First-principles data

With r2SCAN+rVV10, we obtain for the rubidium samarium selenide RbSmSe2 (space group R-3m) a volume of 31.3 Å³ per atom. In the lab, it shows a volume of 31.26 Å³/atom (153 K, diffraction).
Calculations on the vanadium gallium carbide V5Ga2C3 (space group R-3m) with PBEsol yield a volume of 11.0 Å³ per atom.
With r2SCAN+rVV10, we obtain for FeCd3In8Sn4As16 (space group I-4m2) a volume of 27.6 Å³ per atom.
With r2SCAN, we obtain for the sodium yttrium oxide Na5YO4 (space group Pbca) a volume of 15.7 Å³ per atom.
Calculations on ordered TbGe0.25Si0.75 (space group Pmm2) with r2SCAN yield a volume of 22.1 Å³ per atom.
Calculations on CuAu-I ordered InGaAs2 (space group P-4m2) with HSE06 yield a volume of 25.6 Å³ per atom.
Calculations on CeMoO4 (space group C2/c) with r2SCAN yield a volume of 13.1 Å³ per atom.
With r2SCAN+rVV10, we obtain for the Li-Ca-Ni compound LiCa4Ni (space group C2/c) a volume of 31.2 Å³ per atom.